cadmium vanadium oxide CdV2O4 (space group Fd-3m) / GGA-PBE / density: 5.58 g/cm³ / energy above competing phases: 131 meV/atom / cohesive energy: 5.32 eV/atom; vs experimental value: density 5500 kg/m³
Sm2MoSiO8 (space group I-4m2) / r²SCAN / formation energy: -3.11 eV per atom
lanthanum scandium aluminum oxide La2ScAlO6 (space group R-3) / r²SCAN, harmonic / lowest optical phonon at Γ (negative if imaginary) by r2SCAN: 33 cm⁻¹ / highest phonon at Γ without the LO shift by r2SCAN: 731 cm⁻¹ / lowest phonon among the waves that double the cell (negative if imaginary) by r2SCAN: 63 cm⁻¹ / most imaginary phonon (negative, or 0 if there is none) by r2SCAN: 0 cm⁻¹ / top of the phonon spectrum by r2SCAN: 731 cm⁻¹ / mean phonon frequency by r2SCAN: 342 cm⁻¹
AlOCl (aluminium oxychloride) (space group P42/nmc), gap: HSE06 / the Bethe-Salpeter equation (on r²SCAN's bands) / binding energy of the lowest singlet exciton by the Bethe-Salpeter equation: 0.779 eV / height of the first bright exciton above the lowest singlet: 39 meV / total oscillator strength of the first bright exciton: 1.24 per nm³ / best-polarised oscillator strength of the first bright exciton: 1.9 per nm³ / height of the lowest singlet exciton above the lowest triplet: 255.6 meV
Ac2TeI2 (space group R-3m) / r²SCAN+rVV10 / formation energy: -1.68 eV per atom
intermetallic Sr3LaCd4 (space group Im-3m) / r²SCAN / density: 5.52 g/cm³ / energy above competing phases: -6 meV/atom / cohesive energy: 2.06 eV/atom / states at Fermi level: 0.58 per eV per atom
barium vanadium tungsten oxide Ba6V2W2O17 (space group R-3m) / r²SCAN / density: 6.24 g/cm³ / energy above competing phases: 4 meV/atom / cohesive energy: 6.19 eV/atom
H3OCoCl3 (space group R3c) / r²SCAN / lead of parallel spins over the best other order: -89.6 meV per magnetic atom
CdNi4Mn7F24 (space group Cmm2) / r²SCAN+U / magnetic moment: 0.00 μB per atom
PbCu2O4 (space group I41/a) / r²SCAN / volume: 10.9 Å³ per atom
monoclinic gallium(III) oxide / r²SCAN / formation energy: -2.09 eV per atom; vs experimental value: formation enthalpy -1089.1 kJ/mol, or -2.2576 eV/atom (monoclinic, 298 K)
intermetallic Hf3NbOs4 (space group I4/mmm) / r²SCAN / density: 17.21 g/cm³ / energy above competing phases: 29 meV/atom / cohesive energy: 7.86 eV/atom / states at Fermi level: 0.25 per eV per atom
Rb2CrF5 (space group Cmcm) / r²SCAN / magnetic moment: 0.00 μB per atom
uranium manganese antimonide U3MnSb5 (space group P63/mcm) / GGA-PBE / largest atomic moment: 3.43 μB / magnetisation: 0.58 T / size of the spin polarisation at Fermi level: 83 % / lead of parallel spins over the best other order: 19 meV per magnetic atom
CaTiF6 (calcium hexafluorotitanate) (space group Fm-3m) / r²SCAN / volume: 17.5 Å³ per atom; vs experimental value: CaTiF6 (R-3m): volume 16.99 Å³/atom (diffraction)
FeSeI (space group Cc) / r²SCAN / density: 4.45 g/cm³ / cohesive energy: 3.10 eV/atom
Nb2I2Br5Cl (space group P1) / r²SCAN / magnetic moment: 0.00 μB per atom
RbLuHgF6 (space group P-6) / HSE / calculated least direct gap: 5.31 eV
intermetallic ScSn2 (space group I41/amd) / r²SCAN / volume: 23.5 Å³ per atom
CsNa3N12 (space group C2/m) / r²SCAN / density: 2.32 g/cm³ / energy above competing phases: 42 meV/atom / cohesive energy: 3.94 eV/atom
chromium vanadium oxide CrV3O6 (space group R3) / r²SCAN+U / volume: 10.1 Å³ per atom
GdRbSiS4 (space group P21) / r²SCAN+rVV10 (remark: the magnetic order is undecided) / largest atomic moment: 6.98 μB / magnetisation: 0.00 T / lead of parallel spins over the best other order: 0.0 meV per magnetic atom
LiN3 (lithium azide) (space group C2/m) / r²SCAN / electronic permittivity by r2SCAN: 2.76
nickel cobalt oxide NiCoO2 (space group R-3m) / r²SCAN / formation energy: -1.12 eV per atom